First-principles data

At the PBEsol level, monoclinic Al4As3P (space group Cm) shows a volume per atom of 22.3 Å³ per atom. According to PBEsol, monoclinic SnSi3C4 (space group Cm) has a volume per atom of 11.9 Å³ per atom. At the r2SCAN+D3(BJ) level, Mg (space group Im-3m) shows a volume per atom of 22.0 Å³ per atom. Experiment gives Mg (P63/mmc) a volume of 23.24 Å³/atom (diffraction). At the PBE level, tetragonal Si3CGe2 (space group I-4m2) shows a volume per atom of 17.6 Å³ per atom.